DFT results

Q: What does PBEsol give for Ta₅Nb₄Ru in P4/mmm?
A: The bulk elastic modulus is 209 GPa.

Task: estimate the PBEsol result for Fr₃K₂AgSb₂ in R-3m.
Answer: bulk elastic modulus 16 GPa

Q: What does PBEsol give for W₂Mo₈AlNi in P-1?
A: The bulk elastic modulus is 257 GPa.

Task: estimate the MACE-MPA-0 (machine-learned potential) result for Li₂TiTeO₆ in R3.
Answer: bulk elastic modulus 73 GPa

Task: estimate the PBEsol result for Na₂Pb₂S₃ in C2/m.
Answer: bulk elastic modulus 25 GPa

Q: What does PET-MAD-S 1.6 (machine-learned potential) give for ordered Ga₀.₂Al₀.₈P₀.₂Sb₀.₈ in Imm2?
A: The bulk elastic modulus is 54 GPa.

Q: What does MEAM (force field) give for Pd₂Cu₇ in P-31m?
A: The bulk elastic modulus is 155 GPa.

Q: What does MACE-MPA-0 (machine-learned potential) give for Ti3Ir2NiSi3 in P-62m?
A: The bulk elastic modulus is 175 GPa.

Task: estimate the MACE-MPA-0 (machine-learned potential) result for HfPdCu in P4/mmm.
Answer: bulk elastic modulus 141 GPa

Task: estimate the PET-MAD-S 1.6+D3(BJ) (machine-learned potential) result for Mg₂ZnS₂Se in Cmc2₁.
Answer: bulk elastic modulus 62 GPa

Task: estimate the r2SCAN result for Co₃Ni₄Cu in P4mm.
Answer: bulk elastic modulus 208 GPa

Task: estimate the PET-OMAD-S (machine-learned potential) result for In₂Ag₂Au₂BiSb in Amm2.
Answer: bulk elastic modulus 77 GPa

Q: What does MACE-MPA-0 (machine-learned potential) give for thortveitite-type In₂Si₂O₇?
A: The bulk elastic modulus is 143 GPa.

Task: estimate the MACE-MPA-0 (machine-learned potential) result for Ta5VCr2 in I4/mmm.
Answer: bulk elastic modulus 216 GPa

Task: estimate the PBEsol result for Nb2Mn2FeAl in Cmcm.
Answer: bulk elastic modulus 217 GPa

Q: What does MACE-MPA-0 (machine-learned potential) give for BaMnP₂S₈ in P-3?
A: The bulk elastic modulus is 27 GPa.

Task: estimate the SevenNet-0 (machine-learned potential) result for Co₃SiGe₃ in Cm.
Answer: bulk elastic modulus 132 GPa

Q: What does MACE-MPA-0 (machine-learned potential) give for Sc₈FeCu₂ in C2/m?
A: The bulk elastic modulus is 72 GPa.

Q: What does r2SCAN give for rock-salt BaTe?
A: The bulk elastic modulus is 31 GPa.
Experimentally, BaTe (Fm-3m) has a bulk modulus of 29.4 GPa.

Q: What does PBEsol give for Sc₅As₄Se in I4/m?
A: The bulk elastic modulus is 93 GPa.

Task: estimate the MACE-MPA-0 (machine-learned potential) result for ordered In₀.₂Al₀.₈P₀.₈As₀.₂ in Imm2.
Answer: bulk elastic modulus 87 GPa

Task: estimate the PET-OMAD-S (machine-learned potential) result for Ta5MoN6 in P-6.
Answer: bulk elastic modulus 301 GPa

Q: What does PET-OMat-S (machine-learned potential) give for Ti₄MoCo₃ in P4/mmm?
A: The bulk elastic modulus is 161 GPa.

Q: What does MACE-MPA-0 (machine-learned potential) give for V₇Co in I4/mmm?
A: The bulk elastic modulus is 205 GPa.